Computed values

PBEsol run on cubic LiH (lithium hydride) [Fm-3m], pressure: 5 GPa (remark: without LO-TO splitting) finished: highest zone-center phonon = 742 cm⁻¹; vs observed: LiH (Fm-3m) at ambient pressure: highest zone-centre phonon = 592.4 cm⁻¹